Computed values

V3Co [Pm-3n], Ni substituting for Co, 1 in 8 by DFT-PBE → lattice constant a 4.651 Å, mean distance from the doped site to its 12 nearest neighbours 2.613 Å, change in volume per atom 0.170 %
HfS3 [P21/m], I substituting for S (site 1 of 3), under +1.5% of biaxial strain in the (001) plane, 4.17% I by PBE+D3(BJ) → lattice constant a 5.121 Å, lattice constant b 3.626 Å, lattice constant c 8.913 Å, mean distance from the doped site to its nearest neighbour 2.725 Å, change in volume per atom 1.086 %
ordered Hf0.5Ti0.5O2 [I-4m2] by DFT (r2SCAN) → lattice constant a 3.887 Å, lattice constant c 10.05 Å
Li3Ag [Fm-3m] by DFT-PBEsol → lattice constant a 6.398 Å; vs observed: a = 6.515 Å (X-ray powder diffraction)
In4AlP3Sb2 [Cm] by DFT-PBEsol → lattice constant a 7.418 Å, lattice constant b 4.284 Å, lattice constant c 17.69 Å
SnO [Pmn21] by rev-vdW-DF2 → lattice constant a 3.365 Å, lattice constant b 5.862 Å, lattice constant c 3.860 Å, density 5.876 g/cm³, mean distance to the nearest neighbour 2.149 Å, mean spacing of the layers 5.862 Å; vs observed: SnO (tetragonal, P4/nmm): density 6.45 g/cm³ (298 K)
Pb4SnSe5 [C2/m], Au incorporated on the Pb sublattice (Au_Pb) (site 1 of 2), 1/12 substitution by DFT-PBEsol → lattice constant a 7.414 Å, lattice constant b 4.275 Å, lattice constant c 17.50 Å, mean distance from the doped site to its 6 nearest neighbours 2.909 Å, change in volume per atom -1.461 %
defect stannite ZnIn2Se4 [I-42m] by DFT (r2SCAN) → lattice constant a 5.809 Å, lattice constant c 11.44 Å, density 5.257 g/cm³, mean distance to the nearest neighbour 2.510 Å, shortest distance between two atoms 2.471 Å; vs observed: a = 5.71, c = 11.449 Å (defect zincblende, MgIn2Te4 type); ZnIn2Se4 (defect chalcopyrite, I-4): density 5.44 g/cm³